Benchmark for C4N4Te (P212121)

Volume: calculated: r2SCAN+rVV10 15.76 Å³/atom; r2SCAN 17.9 Å³/atom | experiment: 16.72 Å³/atom (173 K, diffraction)